According to PBEsol+SOC, UCu2Si2 (P4/nmm) has an average DOS within approximately ±0.2 eV of the Fermi level of 1.456 states/eV per atom, a max. atomic spin moment m_s of 1.629 μ_B and a maximum absolute m_orb over all atomic sites of 2.327 μ_B. Experimentally, UCu2Si2 (I4/mmm) has an ordered moment of 2 μB (for U, neutron powder diffraction).
According to LAK, β-SrSi2 (I41/amd) has an average DOS within approximately ±0.2 eV of the Fermi level of 0.266 states/eV per atom.
At the vdW-DF-cx level, SrAuSn₂ (Cmcm, orthorhombic) shows an average DOS within approximately ±0.2 eV of the Fermi level of 0.354 states/eV per atom.
At the GGA-PBEsol level, W₂Ru (Cmcm, orthorhombic) shows an average DOS within approximately ±0.2 eV of the Fermi level of 0.816 states/eV per atom.
According to GGA-PBEsol, Ni3Sb (P63/mmc) (at 20 GPa) has an average DOS within approximately ±0.2 eV of the Fermi level of 0.678 states/eV per atom.
At the GGA-PBEsol level, Zr₂PdMn₃Al₂ (P3m1, trigonal) (non-spin-polarized) shows an average DOS within approximately ±0.2 eV of the Fermi level of 1.089 states/eV per atom and an E − E_FM (FM-initialized reference) of 16.95 meV per Mn atom.
At the MS2 level, Sn5Si3 (P-4m2) shows an average DOS within approximately ±0.2 eV of the Fermi level of 0.065 states/eV per atom.
According to LAK, VMnFe (P4/nmm, tetragonal) (remark: doubtful) has an average DOS within approximately ±0.2 eV of the Fermi level of 0.444 states/eV per atom, a degree of spin polarisation around E_F of 15.10 % and a max. atomic spin moment m_s of 3.831 μ_B.
At the r²SCAN level, PbCdSe₂ (P4/mmm, tetragonal) shows an average DOS within approximately ±0.2 eV of the Fermi level of 0.450 states/eV per atom.
According to r²SCAN, MoPt₃ (R3̄m, rhombohedral) has an average DOS within approximately ±0.2 eV of the Fermi level of 0.812 states/eV per atom, an avg. Fermi velocity v_F of 5.288 10⁵ m/s, a G_Hill of 82.93 GPa, a VRH Young's modulus of 225.7 GPa, a c11 of 407.4 GPa and a c12 of 250.7 GPa.
According to r²SCAN, Ti₅Pd (P4/mmm, tetragonal) (under uniaxial strain of +1.6% in the [001] direction) has an average DOS within approximately ±0.2 eV of the Fermi level of 1.129 states/eV per atom, an energy difference ΔE with respect to the unstrained lattice of 1.052 meV per atom and a σ (uniaxial, tension positive) of 1.352 GPa.
According to r²SCAN, Zr2C (P-3m1) has an average DOS within approximately ±0.2 eV of the Fermi level of 0.609 states/eV per atom, an avg. Fermi velocity v_F of 3.282 10⁵ m/s, a G_Hill of 51.94 GPa, a VRH Young's modulus of 136.8 GPa, a c11 of 301.2 GPa and a c12 of 62.20 GPa.
According to DFT-LDA, MoReS₄ (P6̄m2, hexagonal) has an average DOS within approximately ±0.2 eV of the Fermi level of 0.640 states/eV per atom and a max. atomic spin moment m_s of 0.000 μ_B.
At the GGA-PBEsol level, HfTiGe (P6̄2m, hexagonal) (uniaxially strained by +2% along [112̄0], zero transverse strain) shows an average DOS within approximately ±0.2 eV of the Fermi level of 0.500 states/eV per atom, an energy difference ΔE with respect to the unstrained lattice of 5.290 meV per atom and a σ (uniaxial, tension positive) of 4.998 GPa.
At the GGA-PBEsol level, NbRhCu₄ (F4̄3m, cubic) shows an average DOS within approximately ±0.2 eV of the Fermi level of 0.314 states/eV per atom.
According to rVV10, NbF₄ (I4/mmm, tetragonal) ((001) in-plane biaxial strain of +3%) has an average DOS within approximately ±0.2 eV of the Fermi level of 0.502 states/eV per atom, an energy difference ΔE with respect to the unstrained lattice of 19.53 meV per atom and an average in-plane normal stress (+ tensile, − compressive) of 7.412 GPa.
According to HSE, Ba2NiAg3Si2 (P3m1) (at 2 GPa) has an average DOS within approximately ±0.2 eV of the Fermi level of 0.314 states/eV per atom.
According to optB88-vdW, MgV₄Co₅ (P4/mmm, tetragonal) has an average DOS within approximately ±0.2 eV of the Fermi level of 0.982 states/eV per atom, a degree of spin polarisation around E_F of 53.82 % and a max. atomic spin moment m_s of 1.211 μ_B.
According to r²SCAN, Ta₂IrAl₅ (C2/m, monoclinic) (under uniaxial strain of +2.4% in the [010] direction) has an average DOS within approximately ±0.2 eV of the Fermi level of 0.499 states/eV per atom, an energy difference ΔE with respect to the unstrained lattice of 6.097 meV per atom and a σ (uniaxial, tension positive) of 5.045 GPa.
At the GGA-PBEsol level, Ti₄RuAu (P4/mmm, tetragonal) shows an average DOS within approximately ±0.2 eV of the Fermi level of 0.638 states/eV per atom.
At the r2SCAN+SOC level, Mo₃CAs (Cmcm, orthorhombic) (+1.5% (001) biaxial strain, out-of-plane dimension fixed) shows an average DOS within approximately ±0.2 eV of the Fermi level of 0.754 states/eV per atom, an energy difference ΔE with respect to the unstrained lattice of 8.551 meV per atom and an average in-plane normal stress (+ tensile, − compressive) of 6.399 GPa.
According to revTPSS, Ca₂CoPt₃ (R3̄m, rhombohedral) (remark: not the ground state) has an average DOS within approximately ±0.2 eV of the Fermi level of 0.579 states/eV per atom, a degree of spin polarisation around E_F of 3.59 % and a max. atomic spin moment m_s of 1.687 μ_B.
According to rev-vdW-DF2, V₂ClI₅ (Amm2, orthorhombic) has an average DOS within approximately ±0.2 eV of the Fermi level of 0.653 states/eV per atom, a degree of spin polarisation around E_F of 96.85 % and a max. atomic spin moment m_s of 1.913 μ_B.
According to GGA-PBEsol, Zr₃Ga₄ (Immm, orthorhombic) has an average DOS within approximately ±0.2 eV of the Fermi level of 0.459 states/eV per atom.